DFT results

* TiAgF6 [P-1], neutral Ag_i defect, 32-atom cell: SOGGA (remark: doubtful: the moment doesn't fit the electron count, so bands are partly filled on this k-mesh) computed widest gap near the Fermi level 2.808 eV, computed gap between filled and empty levels 0.000 eV
* In2SnTeO8 [Cmmm], Bi_Sn defect, 1 in 4: hybrid DFT (HSE06) (remark: doubtful) computed widest gap near the Fermi level 1.368 eV
* Gd3YO6 [R-3]: hybrid DFT (HSE06) computed widest gap near the Fermi level 5.459 eV, computed gap between filled and empty levels 5.459 eV, largest spin moment on one atom 6.921 μB
* SrSn2Te3 [Pmc21], neutral Ar_i defect, 24-atom cell: B3LYP computed widest gap near the Fermi level 1.345 eV, computed gap between filled and empty levels 1.345 eV
* ordered Ba2AuAs0.5P0.5 [P2/m]: hybrid DFT (HSE06) computed widest gap near the Fermi level 1.112 eV, computed gap between filled and empty levels 1.112 eV
* tetragonal AgGaS2, Na_Ga defect, 1 in 10: hybrid DFT (HSE06) computed widest gap near the Fermi level 2.131 eV, computed gap between filled and empty levels 0.000 eV; vs lab value: undoped AgGaS2 (I-42d): band gap = 2.7 eV (77 K, photoluminescence excitation)
* Ga8Te4SeS3 [Pm]: HSE06+D3(BJ) computed widest gap near the Fermi level 1.357 eV, computed gap between filled and empty levels 1.357 eV
* monoclinic HfO2: DFT (r2SCAN) computed widest gap near the Fermi level 4.569 eV, computed gap between filled and empty levels 4.569 eV; vs lab value: band gap = 5.8 eV (monoclinic)
* Ge6SnSe8, neutral Se vacancy (next to 2 Ge and 1 Sn) in a sheet, 30-atom cell: HISS computed widest gap near the Fermi level 1.450 eV, computed gap between filled and empty levels 1.450 eV
* Ba4O3 [P-43m], Ca_Ba defect, 1 in 16: DFT (r2SCAN) computed widest gap near the Fermi level 1.250 eV, computed gap between filled and empty levels 0.284 eV
* ordered Sn0.5Ge0.5S0.125Se0.875 [Pm], neutral V_Se defect (site 4 of 5), 32-atom cell: r2SCAN0 computed widest gap near the Fermi level 1.456 eV, computed gap between filled and empty levels 1.456 eV
* defect chalcopyrite ZnGa2Se4 [I-4], Bi substituting for Zn, 1 in 5: DD-RSH-CAM computed widest gap near the Fermi level 1.629 eV, computed gap between filled and empty levels 0.838 eV, net spin moment of the cell 1 μB, largest spin moment on one atom 0.286 μB; vs lab value: undoped ZnGa2Se4 (defect chalcopyrite, I-4): band gap = 2.2 eV (298 K, approximate)
* Pt2SSe [P-4m2], neutral Se vacancy, 32-atom cell: CAM-B3LYP computed widest gap near the Fermi level 3.387 eV, computed gap between filled and empty levels 3.387 eV
* TiSi5C6 [R3], In_Ti defect, 1 in 4: hybrid DFT (HSE06) computed widest gap near the Fermi level 1.935 eV, computed gap between filled and empty levels 0.607 eV, net spin moment of the cell 1 μB, largest spin moment on one atom 0.236 μB
* ordered Mg0.5Zn0.5S0.75Se0.25 [Pm], neutral Se_S defect (site 1 of 3), 32-atom cell: revPBE0 computed widest gap near the Fermi level 4.178 eV, computed gap between filled and empty levels 4.178 eV
* Hf2ZrSnSe8 [P3m1], Br_Se defect (site 3 of 8), 1 in 24: DD-RSH-CAM (remark: doubtful) computed widest gap near the Fermi level 0.538 eV, net spin moment of the cell 0.500 μB, largest spin moment on one atom 0.118 μB